LDA run on NH4At(110) (space group P-43m), film 15.4 angstroms in thickness finished: IP = 5.00 eV
PBEsol run on Ti5Te4 (space group I4/m), neutral missing Te atom (v_{Te}), 27-site supercell, μ_Ti at the Ti-rich limit finished: formation energy = 2.15 eV
r2SCAN run on Ag3PtF7 (space group Cm), neutral missing F atom (v_{F}) (site 2 of 5), vs. pure elements, 33 atoms/cell (remark: doubtful: it includes the strain energy of another functional's geometry) finished: formation energy = 3.32 eV
r²SCAN+SOC run on CoPt4Ni3Si4 (space group Pm), neutral missing Si atom (v_{Si}) (next to 2 Co, 4 Ni and 3 Pt), 24 atoms per supercell finished: DOS within ~0.4 eV of EF = 0.584 states/eV per atom
PET-OMAD-S (machine-learned potential) run on InGa2Al3P6 (space group C2), (100) surface, 11.7 Å film finished: specific surface energy = 0.92 J/m2
PBEsol run on Sc3Rh(010) (space group Pnma), film 4.2 angstroms in thickness finished: specific surface energy = 1.34 J/m2
r2SCAN run on RbCaVI5Cl (space group P1) finished: mean I NN distance = 2.805 angstrom
HSE06 run on VWSn(110) (space group I4/mmm), film 6.7 angstroms in thickness (remark: doubtful) finished: electron work function = 4.67 eV
MS-PBEl run on NaGeSb (space group P63mc), (10-10) surface, 10.4 Å film finished: electron work function = 3.64 eV
r²SCAN+D3(BJ) run on PtNb2Se6 (space group C2/m), neutral O interstitial (O_{i}), 27 atoms per supercell finished: maximum change in position of a host atom = 0.897 angstrom
HSE06 run on layered perovskite Sr2MoO4 (space group I4/mmm) finished: calculated energy band gap = 0.00 eV; vs experiment: band gap = 0 eV (a metal, no gap)
r2SCAN run on MgHgSe2(110) (space group I-42d), film 10.6 angstroms in thickness finished: specific surface energy = 0.36 J/m2
MS-B86bl run on SnHfNb2S8 (space group P2/m), neutral missing Nb atom (v_{Nb}) (site 1 of 2), 24 atoms per supercell (remark: doubtful: the cell, or its vacuum, may be too small for this result) finished: DOS within ~0.4 eV of EF = 0.441 states/eV per atom
r2SCAN run on Gd2Si2O7(010) (space group P2_1/c), film 11.0 angstroms in thickness finished: electron affinity = 2.12 eV
HSE06 run on CsCrTe2 (space group R3m), neutral Te-on-Cr antisite, 28-atom cell finished: calculated widest gap in the density of states around EF = 0.860 eV, calculated occupied-unoccupied gap = 0.000 eV, net spin magnetic moment per cell = 19 Bohr magnetons, largest on-site spin moment = 3.550 Bohr magnetons
HSE06 run on La4Zn2O(001) (space group I4/mmm), film 7.3 angstroms in thickness finished: calculated energy band gap = 0.00 eV
PBEsol run on Ti6CoGa2 (space group P-62m), Mn-for-Ti substitution (Mn_{Ti}) (14-fold site), doped with 8.33% manganese finished: DOS within ~0.4 eV of EF = 1.143 states/eV per atom, spin polarisation of the electronic states near the Fermi level = 2.09 %, largest on-site spin moment = 2.147 Bohr magnetons
OFR2 run on SrFe2OSe2 (space group Pmmn) (remark: not the ground state) finished: largest on-site spin moment = 3.394 Bohr magnetons; vs experiment: ordered moment = 3.5 μB (for Fe, 10 K, neutron powder diffraction)
HSE06+D3(BJ) run on NbSnS3Se (space group P3m1), Bi substituting for Sn (next to 6 S), 1 in 6 finished: DOS within ~0.4 eV of EF = 0.349 states/eV per atom
r²SCAN+D3(BJ)-ATM run on delafossite AgInO2 (space group R-3m), Ta substituting for In, 1 in 7 finished: calculated widest gap in the density of states around EF = 0.811 eV, calculated occupied-unoccupied gap = 0.000 eV; vs experiment: undoped AgInO2 (3-layer polytype, R-3m): band gap = 2.05 eV (powder, diffuse reflectance)
HSE06 run on TiGeO4(100) (space group C2/m), film 4.7 angstroms in thickness finished: electron affinity = 3.73 eV
r2SCAN run on RuAs3 (space group P-1) finished: average volume per atom = 18.3 Å3/atom
PBEsol run on In4Sb3Se (space group I-42m), W-for-Sb substitution (W_{Sb}) (site 2 of 2), 1-in-12 replacement finished: substitutional energy = 5.00 eV
PET-OMat-S (machine-learned potential) run on hexagonal LaH3O3 finished: average volume per atom = 10.4 Å3/atom
HSE06 run on TiAl3-type VPt3 finished: DOS within ~0.4 eV of EF = 0.595 states/eV per atom, spin polarisation of the electronic states near the Fermi level = 40.98 %, largest on-site spin moment = 1.879 Bohr magnetons; vs experiment: VPt3 (phase not stated): ordered moment = 1 μB (for V, 1.7 K, atomically ordered)
PBEsol+D3(BJ)-ATM run on URhSn (space group P-62m), neutral missing Sn atom (v_{Sn}), 27 atoms per supercell finished: DOS within ~0.4 eV of EF = 2.001 states/eV per atom, spin polarisation of the electronic states near the Fermi level = 70.63 %, net spin magnetic moment per cell = 18.32 Bohr magnetons, largest on-site spin moment = 1.832 Bohr magnetons
LDA run on NaO2Br (space group P2_1/c), neutral missing Br atom (v_{Br}), vs. pure elements, 32 atoms/cell (remark: doubtful: it includes the strain energy of another functional's geometry) finished: formation energy = 1.42 eV
HISS run on WMoSSe3 (space group P2/m), 2D slab, 1 ML finished: CBM effective mass = 0.39 m0
rVV10 run on NbW3S6Se2 (space group Imm2), neutral S vacancy (next to 1 Nb and 2 W), 24-atom cell, from the pure elements finished: formation energy = 3.28 eV
HSE06 run on OsBiSe (space group P2_1/c) finished: formation energy per atom = -0.09 eV atom⁻¹
HSE06 run on Co4PdNi (space group P-6m2), (11-20) surface, 5.1 Å film (remark: doubtful) finished: spin polarisation of the electronic states near the Fermi level = 26.92 %
PBEsol run on Ti3Au4Al(100) (space group I4/mmm), film 8.8 angstroms in thickness finished: average nearest-neighbor distance = 2.674 angstrom, separation of the film's two opposite outermost atomic planes = 6.790 angstrom, minimum atomic pair distance r_min = 2.615 angstrom